Calculations on metallic silver [R-3m] with LDA yield an average volume per atom of 16 A^3/atom. In the lab, Ag (Fm-3m) shows a volume of 17.05 Å³/atom (293 K, diffraction).
Calculations on GeN8Si4Sn [Pm] (+1.6% biaxial strain parallel to (001)) with PET-OMAD-S (machine-learned potential) yield an average volume per atom of 12 A^3/atom.
With EAM (force field), we obtain for gamma′-trinickel aluminide [Pm-3m] an average volume per atom of 11 A^3/atom.
With GGA-PBE, we obtain for Au10BiIn [C2] (-0.5% biaxial strain parallel to (100)) an average volume per atom of 20 A^3/atom.